Computed values

Formula & Space group & System & lab value & Functional & Result \\
\hline
hexagonal Sb$_{2}$Te & P$\bar{3}$m1 & +1% equibiaxial strain in (0001) & unstrained Sb2Te (P-3m1): a = 4.272, c = 17.633 Å & PBE+D3(BJ) & lattice parameter along the a axis 4.350 Å; c-axis length 17.03 Å; D$_{calc}$ 6.627 g/cm³; mean nearest-neighbour distance 3.002 Å; min. Te–1NN distance 3.023 Å; distance from Te to its farthest first-shell neighbor 3.398 Å \\
matlockite-type BaFCl & P4/nmm & under 0.5 GPa pressure & BaFCl (tetragonal, P4/nmm) at ambient pressure: density = 4.51 g/cm³ (291 K); BaFCl (E0_1 type, P4/nmm) at ambient pressure: a = 4.39, c = 7.23 Å & DFT-r2SCAN & lattice parameter along the a axis 4.385 Å; c-axis length 7.205 Å; D$_{calc}$ 4.597 g/cm³; mean nearest-neighbour distance 2.829 Å; min. Cl–1NN distance 3.203 Å; distance from Cl to its farthest first-shell neighbor 3.345 Å \\
SnZnSSe & - & 2D form & - & DFT-PBEsol & lattice parameter along the a axis 3.925 Å; length of lattice vector b 4.589 Å; mean nearest-neighbour distance 2.402 Å; out-of-plane distance between the outermost atoms 2.616 Å; min. S–1NN distance 2.279 Å; distance from S to its farthest first-shell neighbor 2.279 Å \\
TaN & P6$_{3}$/mmc & - & a = 3.048, c = 4.918 Å (diffraction); TaN (phase not stated): density = 13.7 g/cm³ (bulk) & DFT-PBE & lattice parameter along the a axis 2.918 Å; c-axis length 5.913 Å; D$_{calc}$ 14.84 g/cm³; mean nearest-neighbour distance 2.242 Å \\
Sn$_{2}$SSe & - & 2D form & - & DFT-PBE & lattice parameter along the a axis 4.137 Å; length of lattice vector b 4.468 Å; mean nearest-neighbour distance 2.677 Å; out-of-plane distance between the outermost atoms 8.485 Å; min. S–1NN distance 2.613 Å; distance from S to its farthest first-shell neighbor 2.713 Å \\
SnGeN$_{2}$ & I$\bar{4}$2d & - & - & DFT-PBEsol & lattice parameter along the a axis 5.551 Å; c-axis length 7.356 Å; D$_{calc}$ 6.427 g/cm³; mean nearest-neighbour distance 2.038 Å \\
Cr$_{2}$HfZrN$_{4}$ & Cmmm & -3% equibiaxial strain in (001) & - & DFT-PBE & lattice parameter along the a axis 6.080 Å; length of lattice vector b 8.513 Å; c-axis length 3.186 Å; D$_{calc}$ 8.655 g/cm³; mean nearest-neighbour distance 2.125 Å; min. Zr–1NN distance 2.141 Å \\
TaVCr$_{2}$Co$_{2}$ & Amm2 & - & - & DFT-PBE & lattice parameter along the a axis 7.905 Å; length of lattice vector b 4.739 Å; c-axis length 8.058 Å \\